Simulation summary

tetragonal Zn4GeSiO8 (I-4, No. 82)
functional: SevenNet-0 (machine-learned potential)
volume per atom: 12.2 A^3/atom

orthorhombic TiZrHf3N5 (Imm2, No. 44), -0.75% equibiaxial strain in (001)
functional: SevenNet-l3i5 (machine-learned potential)
volume per atom: 11.4 A^3/atom

Bi2O2Se (I4/mmm)
functional: PET-OMat-S (machine-learned potential)
volume per atom: 19.1 A^3/atom
lab value: volume = 18.49 Å³/atom (diffraction)

rhombohedral Ga2Co15Pr2 (R-3m, No. 166)
functional: PBE
volume per atom: 13.4 A^3/atom